Simulation summary

Compound & Symmetry & System & Theory & Remark & Result & measured \\
\hline
CCoReSi2Y2 & Cm, no. 8 & - & PET-OMat-S (machine-learned potential) & - & softest optical mode frequency at q = 0 (negative if unstable) 124.3 cm^-1 & - \\
F5OV2 & C2, no. 5 & - & BEEF-vdW & - & magnetization M 0.38 Bohr magnetons per atom & - \\
InLaSeTe & R3m, no. 160 & - & r2SCAN meta-GGA & - & reciprocal of the direction-averaged inverse hole effective mass 0.274 m_0; shear modulus (VRH average) 16.06 GPa; Hill-averaged Young's modulus 40.49 GPa; elastic constant C11 55.07 GPa; elastic constant C12 16.75 GPa & - \\
RuCo3GeSi3 & R3 & -1% biaxial strain in the (0001) plane & DFT (PBEsol) & - & magnetization M 0.11 Bohr magnetons per atom & - \\
HgPb2S2Te & I-4m2, no. 119 & - & AK13 & - & mean high-frequency relative permittivity 6.912; zero-frequency electronic refractive index (directional average) 2.629 & - \\
Nb2PtS6 & C2/m, no. 12 & - & r2SCAN+D3(BJ) & - & cell length a 11.84 Å; b-axis lattice constant 3.271 Å; c-axis length 9.916 Å; density 5.506 g cm⁻³; ⟨d_NN⟩ 2.396 Å; conventional-cell β 115.8 degrees & - \\
Fe3NiSi4 & R3, no. 146 & - & SevenNet-0 (machine-learned potential) & - & formation energy -0.56 eV per atom & - \\
C10H8Br2Fe & P2_1, no. 4 & at 3 GPa & r2SCAN+D3(BJ) & - & volume 9.8 Å³/atom & C10H8Br2Fe (P21) at ambient pressure: volume = 11.53 Å³/atom (100 K, diffraction) \\
LiNb3O8 & P2_1/c, no. 14 & - & HSE06 hybrid DFT & doubtful & effective mass of electrons 2.29 m_0 & - \\
PtS3SeZr & Pm, no. 6 & - & r2SCAN+rVV10 & - & formation energy -1.07 eV per atom & - \\
BaMnP2V & I-4m2, no. 119 & -0.75% biaxial strain in the (001) plane & SevenNet-l3i5 (machine-learned potential) & - & strain energy E_s 0.732 meV/atom; ⟨σ_∥⟩ (tension positive) -0.820 GPa & - \\
GePtZr & Pnma, no. 62 & -0.5% biaxial strain in the (001) plane & r2SCAN meta-GGA & - & maximum distance from Ge to its first-shell neighbors 2.888 Å; strain perpendicular to the (001) plane 0.382 % & - \\